Computed values

Compound; Space group; Method; Volume [Å³/atom]; experiment
Al5Zr19N24; P3m1; r²SCAN; 12; -
beta-MgPd₃; -; r²SCAN; 15; -
Cd₂GeS₄; I4̄2m; r2SCAN+rVV10; 25; -
InPb₂Sn; P4/mmm; r²SCAN; 29; -
LiAlSiS₄; C2; r2SCANh; 21; -
famatinite Cu₃SbS₄; I4̄2m; HSE; 20; volume = 19.55 Å³/atom (diffraction)
Ba₃SbF₄; Pbam; r2SCAN+rVV10; 24; -
Li₂YSbS₄; C2; r²SCAN; 21; -
LiMgCuBe₃; R3̄m; r²SCAN; 12; -
D019 Mg₀.₂₅Cd₀.₇₅; -; r²SCAN; 21; volume = 21.22 Å³/atom (diffraction)
MgBeF₄; C2/m; r²SCAN; 15; -
LiBe₃AlS₅; C222₁; r²SCAN; 16; -
Tl₂PdSe₂; Cmcm; r2SCAN+rVV10; 26; -
Cu2ZrSeI4; I4; r2SCAN+rVV10; 30; -
La4Sb3; I-43d; r2SCAN+rVV10; 32; volume = 31.89 Å³/atom (diffraction)
NaTlB₂S₆; P1; r2SCAN+rVV10; 20; -
ZnNiTe; F4̄3m; r2SCAN+rVV10; 17; -
CaSb₂S₃I₂; C2/m; r2SCAN+rVV10; 32; -
KPt₂Te₂; P6₃/mmc; r²SCAN; 26; -
CsCl-type iron rhodium; -; r²SCAN; 13; volume = 13.41 Å³/atom (diffraction)
phosphorus oxynitride; Cc; HSE; 13; -
LuZrCN; P4/mmm; r²SCAN; 13; -
Nb2SiB2; P4/mbm; GGA-PBEsol; 11; -
NbS₂BrCl; Cm; r2SCAN+D4; 23; -
Pb₄PdSe₄; P4̄3m; r2SCAN+rVV10; 27; -
Rh₃Tl₂Pb; P6/mmm; GGA-PBEsol; 20; -
ScNi₃B₂; Imma; r²SCAN; 10; -
uranium trioxide; P1̄; r2SCAN+D4; 13; UO3 (Pm-3m): volume = 17.82 Å³/atom (diffraction)
Y₃ZnC; Cmcm; r²SCAN; 23; -
Tl₂PdTeS; Pmc2₁; r2SCAN+rVV10; 26; -
ThNCl; P4/nmm; HSE; 19; -
LiCuZrS₃; P2₁/m; r2SCAN+rVV10; 18; -